Computed values

- AgAl₂Ni (space group R3m, No. 160): EAM (force field) (remark: doubtful: it relaxed to a cell whose proportions differ from the given one's by over 8%) lowest zone-center optical phonon frequency (negative if imaginary) 73.45 1/cm
- SbScTe₃ (space group R3m, No. 160): PBE+D3(BJ) computed minimum direct band gap 0.611 eV
- S₄SnTi (space group P3m1, No. 156), at 1 GPa: PBE+D3(BJ) (remark: doubtful: the gap is so narrow that the bands may be inverted) electron band mass 0.71 m_0
- NaNbO₃ (sodium niobium oxide) (space group Pm3̄m, No. 221): HSE06@PBE computed minimum direct band gap 4.350 eV [expt.: NaNbO3 (Pbcm): smallest direct gap 4.45 eV (295 K, spectroscopic ellipsometry)]
- fluorite-type silicon dioxide (space group Fm3̄m, No. 225): BKS (force field) ΔE relative to P213 741.5 meV/atom
- AlFeLa₂O₆ (space group Fm3̄m, No. 225): PBEsol (remark: doubtful) net magnetization 0.50 μB per atom
- C₄Cr₃Ta₃ (space group P3m1, No. 156): LDA net magnetization 0.15 μB per atom
- BiIn3O6 (space group R3), +2% biaxial strain in the (0001) plane: PBEsol out-of-plane strain ε_⊥ for the (0001) orientation -2.279 %
- NbO₆Pb₂Ti (space group P4/mmm, No. 123): PW91 average DOS within approximately ±0.2 eV of the Fermi level 0.258 states/eV per atom
- S₂SnZn (space group P6̄m2, No. 187), on the lattice of PbZnS2: rVV10 (remark: doubtful) electron band mass 0.67 m_0
- C₃Ge₂ (space group R3̄m, No. 166): PBEsol cell volume per atom 10.3 Å³ per atom
- AlNbO4 (space group Cmmm), +2.4% biaxial strain in the (010) plane: GW (G0W0 from PBE) computed minimum direct band gap 2.863 eV
- Ag₂AlLi (space group Fm3̄m, No. 225): r²SCAN cell volume per atom 15.5 Å³ per atom [expt.: volume 15.74 Å³/atom (diffraction)]
- CaO₄Sn₃ (space group Cm, No. 8): rev-vdW-DF2 hole eff. mass (directional harmonic avg.) 1.162 m_0
- ordered Ta₀.₅Nb₀.₅N (space group Pm, No. 6): r²SCAN+rVV10 average DOS within approximately ±0.4 eV of the Fermi level 0.119 states/eV per atom
- InSb (indium(III) antimonide): optB86b-vdW bulk modulus B_0 40 GPa [expt.: bulk modulus 46.9 GPa (298 K, adiabatic)]
- AlCo (space group R3̄m, No. 166): PBE density 5.762 g/cm³, mean nearest-neighbour (NN) spacing 2.495 Å, unit cell dimension a 2.714 Å, unit cell dimension c 11.65 Å, average nearest-neighbor distance at the 12-coordinate Co site 2.604 Å [expt.: AlCo (B2, Pm-3m): density 6.14 g/cm³ (from lattice parameters)]
- AsNaZn (space group P4/nmm, No. 129), on the lattice of NaZnSb: PBEsol (remark: without LO-TO splitting) top zone-centre optical mode 198 1/cm
- Li₃PS₄ (lithium orthothiophosphate) (space group I4̄2m, No. 121), -2% uniaxial strain along [110]: PET-OMat-S (machine-learned potential) lowest zone-center optical phonon frequency (negative if imaginary) 97.74 1/cm
- CdMgTe₄Zn₂ (space group Cm, No. 8): PBEsol ΔE_f -0.48 eV per atom
- Ag (space group Fm-3m): r²SCAN bulk modulus B_0 104 GPa [expt.: bulk modulus 100.7 GPa (fcc)]
- PbZrO₃ (PZO) (space group Amm2, No. 38), -1.5% biaxial strain in the (100) plane: HSE06@PBE computed minimum direct band gap 3.848 eV
- Bi₂Te₄Zn, freestanding sheet, +3.6% biaxial strain in its plane: HSE06@PBE computed band gap 0.90 eV
- YAlO3 (space group R32): PBE electron band mass 0.47 m_0